First-principles data

- lithium bismuth niobium oxide (LiBi4Nb3O14) (C2/c): DFT-HSE06 cell length a 13.06 Å, b lattice parameter 7.686 Å, lattice parameter c 12.18 Å, density 7.463 g/cm³, avg. NN distance r_NN 1.976 Å, β (conventional cell) 101.6 degrees; vs lab value: a = 13.035, b = 7.647, c = 12.217 Å (diffraction, on the paper's own axes)
- iron niobium sulfide (FeNb2S6) (Cm), Cm chemical order, 67% hetero-pairs: HSE06+D3(BJ) calculated bandgap energy 1.78 eV
- orthorhombic BaSiO3, -1.2% biaxial strain parallel to (001): PET-OMAD-S (machine-learned potential) atomic volume 15.7 Å^3/atom
- C9H6FNO3S (P-1): HSE06+D3 conduction-band effective mass 3.29 mₑ
- Ag3AsO3 (R3c), +0.75% biaxial strain parallel to (0001): DFT-PBEsol hole eff. mass (directional harmonic avg.) 1.176 mₑ, energy relative to the unstrained structure 0.302 meV atom⁻¹, ⟨σ_∥⟩ (tension positive) 0.725 GPa
- Co2Pt intermetallic (P-3m1): MACE-MPA-0 (machine-learned potential) E_f 0.01 eV atom⁻¹
- C4O2S4 (P21/c): rVV10 calculated bandgap energy 2.40 eV
- cubic K3AlF6: TASK calculated bandgap energy 10.35 eV
- Mg2InSbO6 (R3), +2% uniaxial strain along [0001]: sX-LDA calculated direct gap E_g,dir 3.810 eV, median of the optical transition energies 10.66 eV
- YTi2Co3 intermetallic (P4/mmm): DFT (LDA) (remark: doubtful: it includes the strain energy of another functional's geometry) E_f -0.37 eV atom⁻¹
- VCuIn2 intermetallic (P4/mmm): PET-OMat-S (machine-learned potential) (remark: without LO-TO splitting) ω_max(Γ) 236 1/cm
- copper zinc tin sulfide (Cu2ZnSnS4) (Aem2): DFT-PBEsol electronic density of states near the Fermi level (within about 0.4 eV) 0.263 states/eV per atom, E − E(I-42m ordering) 71.77 meV atom⁻¹
- Hf3PdCoAuAl3 (P-6): DFT (LDA) calculated bandgap energy 0.00 eV
- ordered CdSiP0.5As1.5 (P1), P1 chemical order, 58% hetero-pairs: DFT-r2SCAN atomic volume 23.6 Å^3/atom
- C20H12N4NiS8 (P-1), at a pressure of 3 GPa: rVV10 maximum first-shell bond length around carbon 1.500 Å, dilatation ΔV/V -12.37 %
- Ag2HgGeSe2Te2 (C2): evGW@r2SCAN calculated bandgap energy 0.55 eV
- tantalum niobium tungsten carbide (TaNb2WC4) (R-3m), R-3m chemical order, 20% hetero-pairs: DFT-PBEsol electronic density of states near the Fermi level (within about 0.4 eV) 0.372 states/eV per atom, highest zone-center phonon frequency of the computed cell 681.8 1/cm, energy relative to the R3m ordering with 20% unlike pairs 2.532 meV atom⁻¹
- strontium lutetium oxide (Sr2Lu2O5) (P4/mmm): DFT-PBEsol (remark: doubtful) hole eff. mass (directional harmonic avg.) 1.528 mₑ
- gallium selenide (Ga2Se3) (P6_1), +1% biaxial strain parallel to (10-10): MS2 calculated bandgap energy 1.38 eV; vs lab value: unstrained Ga2Se3 (phase not stated): band gap 1.98 eV
- lead manganese zinc fluoride (PbMnZnF6) (P312): MACE-MPA-0 (machine-learned potential) bulk modulus 66 GPa
- NbCoNiAl intermetallic (F-43m): revTPSS (remark: doubtful: the cell isn't fully relaxed) bulk modulus 199 GPa
- lithium tungsten fluoride (Li2WF6) (P312): DFT-r2SCAN atomic volume 10.8 Å^3/atom
- manganese bismuth oxide (MnBiO4) (I4_1/amd), spin-parallel state: r2SCAN0 maximum local spin moment 1.992 μB
- magnesium lanthanum nickel arsenide (MgLaNi2As2) (P-3m1): SCAN E_f -0.86 eV atom⁻¹